Computed values

Compound  Space group  System  Functional  Calculated E_gap [eV]  experiment
ThSi2-type YSi2  -  -  HSEsol  0.00  YSi2 (phase not stated): band gap 0 eV (metallic, no gap)
orthorhombic HgO  -  -2.4% (010) biaxial strain  HSE06+D3  2.79  unstrained HgO (montroydite, Pnma): band gap 1.9 eV
BaHfAs2  P63/mmc  -  PBEsol  0.00  -
HfTiTa2Si4  Pmmm  -  HSE06  0.00  -
tetragonal Sc5Sb4Te  No. 87  -  HSEsol  0.00  -
monoclinic InCoI3 (indium cobalt iodide)  No. 12  -  HSE06  2.23  -
orthorhombic TiBr2Cl  No. 40  -  PBEsol+DMFT  0.00  -
Ba3HfZr2Sb6  C2/m  -  HSE06  0.00  -
cubic NbCo2Ir intermetallic  No. 225  lattice fixed to that of NbCo2Al  LAK  0.00  -
orthorhombic Lu2Cu2SrPbS6  No. 38  under uniaxial strain of +1.5% in the [100] direction, other dimensions fixed  HSE06  2.57  -
hexagonal Fr3Bi intermetallic  No. 194  -  HSE06  0.00  -
tetragonal PbO2 (lead oxide)  No. 141  -  HSE06  0.77  PbO2 (β, P42/mnm): optical gap 1.7 eV
tetragonal SrPbSn2O6 (strontium lead tin oxide)  No. 121  +3% (100) biaxial strain  HSE06  2.59  -
monoclinic WPt2Se4Te2  No. 8  -  HSE06  0.00  -
hexagonal Pd2Se (palladium selenide)  No. 194  lattice fixed to that of Pd2Te  N12-SX  0.00  unstrained Pd2Se (phase not stated): band gap 0 eV (a metal, no gap)
orthorhombic Cu2ZnGeSTe3  No. 38  under 6 GPa pressure  HSE06  0.00  -
monoclinic Ti4SnS10 (titanium tin sulfide)  No. 12  +3.6% (001) biaxial strain  mTASK  0.95  -
tetragonal LaOBr  No. 129  lattice fixed to that of YOBr  M05  6.09  unstrained LaOBr (P4/nmm): band gap 5.35 eV (powder, diffuse reflectance)
tetragonal RbCuCoTe2 (rubidium copper cobalt telluride)  No. 119  -  MS-PBEl  0.00  -
SrHfF6  R-3  -  r2SCAN  8.04  -
PbSi4O9  P-6c2  -  evGW@r²SCAN  5.62  -
orthorhombic CaGa2Se2Te2  No. 66  +3.6% (001) biaxial strain  B3LYP  2.12  -
ZrNbCrC  P-6m2  -  PBEsol  0.00  -
trigonal ordered BiTeI0.5Cl0.5  No. 156  -  r²SCAN+D3(BJ)  1.10  -